DFT results

- c-HfO2: DFT (PBEsol) hole effective mass (harmonic mean over directions) 0.706 m0, VRH shear modulus G 120.7 GPa, aggregate Young's modulus Y (VRH) 315.4 GPa, elastic constant C44 72.49 GPa, polycrystalline transverse sound velocity 3.305 km/s [experiment: HfO2 (P21/c): shear modulus = 109.2 GPa (powder, sonic resonance at room temperature); HfO2 (monoclinic, P21/c): Young's modulus = 240 GPa (298 K)]